First-principles data

Task: estimate the DFT (PBEsol) result for MnPd7 in Fm-3m (remark: not the ground state).
Answer: modulus of rigidity (Hill average) 62.01 GPa, Young's modulus (Voigt–Reuss–Hill average) 167.9 GPa, single-crystal elastic constant C11 239.0 GPa, single-crystal elastic constant C12 168.7 GPa, single-crystal elastic constant C44 90.61 GPa and ν_H 0.354

Task: estimate the WC result for ZrRuSn in No. 189 (on the lattice of ZrRuAl).
Answer: net magnetic moment μ 0.0 μB/atom

Q: What does DD-r2SCANH give for cubic antiperovskite Mg3NAs?
A: The theoretical E_g^dir is 2.526 eV.

Task: estimate the DFT (PBEsol) result for NbW7 in No. 123.
Answer: mean atomic volume 16 Å³ per atom

Task: estimate the MACE-MPA-0 (machine-learned potential) result for Cd5SSeTe3 in No. 160.
Answer: single-crystal elastic constant C44 10.55 GPa, ν_H 0.343, longitudinal wave velocity of the polycrystalline aggregate 3.198 km s⁻¹, transverse acoustic velocity v_T in polycrystalline form 1.562 km s⁻¹ and θ_D from elastic constants 162.4 K

Task: estimate the DFT-LDA result for Zn2AsN3 in No. 36.
Answer: hole effective mass (harmonic mean over directions) 0.910 m_e

Q: What does rVV10 give for NbS2 in No. 194 (on the lattice of NbSe2) (remark: without LO-TO splitting)?
A: The top zone-centre optical mode is 357 cm^-1.
As measured, unstrained NbS2 (3-layer polytype, R3m) has a highest zone-centre phonon of 450 cm⁻¹ (Raman spectroscopy).

Task: estimate the r2SCAN+D4 result for MgCdZn3S5 in No. 160 (+2% biaxial strain in the (0001) plane).
Answer: mean atomic volume 22 Å³ per atom

Task: estimate the LDA+SOC result for MgScHf in No. 107.
Answer: mean atomic volume 21 Å³ per atom

Task: estimate the PET-OMat-S (machine-learned potential) result for SrAl2H2 in No. 164.
Answer: formation energy from the elements -0.3 eV atom⁻¹

Task: estimate the PBEsol+D3(BJ) result for RbAuO2 in No. 12 (on the lattice of KAuO2).
Answer: theoretical bandgap 1.1 eV

Task: estimate the DFT (PBEsol) result for BeCN2 in No. 119 (at 5 GPa).
Answer: theoretical E_g^dir 3.801 eV

Task: estimate the DFT (r2SCAN) result for ordered ZnS0.4Se0.6 in No. 44 (-1.2% uniaxial strain along [010]).
Answer: a 3.927 Å, b lattice parameter 19.41 Å, length of lattice vector c 5.592 Å, ρ 4.895 g/cm^3, avg. NN distance r_NN 2.367 Å and minimum distance from S to its nearest neighbors 2.327 Å

Q: What does DFT (r2SCAN) give for SnGe4SSe4 in No. 160 (-3% uniaxial strain along [0001])?
A: The mean transverse strain ε_trans is 0.600 %.

Task: estimate the DFT (r2SCAN) result for Fe2CoGe in P4/mmm.
Answer: mean atomic volume 12 Å³ per atom

Q: What does DD-r2SCANH give for PdTeO3 in No. 11?
A: The theoretical bandgap is 2.3 eV.

Q: What does DFT (PBEsol) give for In5P2As2Sb in No. 8?
A: The mean atomic volume is 28 Å³ per atom.

Task: estimate the PBEsol+DMFT result for HfNbC2 in No. 59.
Answer: largest screened d-shell local moment in the paramagnetic phase 0.072 μ_B, highest instantaneous on-site magnetic moment of the d electrons 1.647 μ_B and quasiparticle mass enhancement 1/Z 1.036

Task: estimate the PET-MAD-S 1.6 (machine-learned potential) result for Sn2GeSTe2 in No. 156.
Answer: single-crystal elastic constant C44 25.51 GPa, ν_H 0.234, longitudinal wave velocity of the polycrystalline aggregate 3.011 km s⁻¹, transverse acoustic velocity v_T in polycrystalline form 1.774 km s⁻¹ and θ_D from elastic constants 190.5 K

Task: estimate the DFT (PBEsol) result for NaSrSb in F-43m (remark: doubtful).
Answer: lowest Γ-point phonon frequency excluding acoustic modes (imaginary reported as negative) 126.6 cm^-1

Q: What does DFT (PBEsol) give for HfZrSi in No. 129 (on the lattice of HfTiSi)?
A: The lowest Γ-point phonon frequency excluding acoustic modes (imaginary reported as negative) is 104.8 cm^-1.

Q: What does hybrid DFT (HSE06) give for V4Pd in No. 69?
A: The lowest Γ-point phonon frequency excluding acoustic modes (imaginary reported as negative) is 31.90 cm^-1.

Task: estimate the DFT (r2SCAN) result for ordered Ga0.2Al0.8N in No. 160 (at 4 GPa) (remark: doubtful: the differences between the cells may be largely numerical noise or rounding).
Answer: lowest Γ-point phonon frequency excluding acoustic modes (imaginary reported as negative) 114.2 cm^-1

Q: What does evGW0@r2SCAN give for ordered Ga0.4Al0.6N in No. 160?
A: The theoretical E_g^dir is 4.626 eV.
When Ga0.4Al0.6N (alloy, P63mc) is measured, the band gap is 5.0 eV (film, 10 K, band-edge photoluminescence peak).

Task: estimate the hybrid DFT (HSE06) result for BSi2As in No. 122 (+1% biaxial strain in the (100) plane, other dimensions held).
Answer: theoretical bandgap 0.6 eV

Q: What does DD-RSH-CAM give for K2CaIBr3 in No. 8 (+3% uniaxial strain along [010])?
A: The theoretical E_g^dir is 6.304 eV.

Q: What does DFT-LDA give for LuCuO2 in No. 194 (remark: without LO-TO splitting)?
A: The top zone-centre optical mode is 770 cm^-1.

Q: What does hybrid DFT (HSE06) give for VPd2 in Cmcm (remark: doubtful)?
A: The lowest Γ-point phonon frequency excluding acoustic modes (imaginary reported as negative) is -276.3 cm^-1.

Task: estimate the r2SCAN-L result for CuBS2 in I-42d (+2.25% biaxial strain in the (100) plane).
Answer: energy relative to the unstrained structure 7.297 meV atom⁻¹ and mean in-plane stress σ_∥ (positive = tensile) 3.828 GPa

Q: What does hybrid DFT (HSE06) give for Hg2Cd4S3Se3 in No. 156?
A: The formation energy from the elements is -0.6 eV atom⁻¹.

Task: estimate the DFT (PBEsol) result for NbNi2Si2 in I4/mmm.
Answer: bulk modulus K 209 GPa

Task: estimate the hybrid DFT (HSE06) result for Zr3Sc2Zn in No. 123.
Answer: bulk modulus K 81 GPa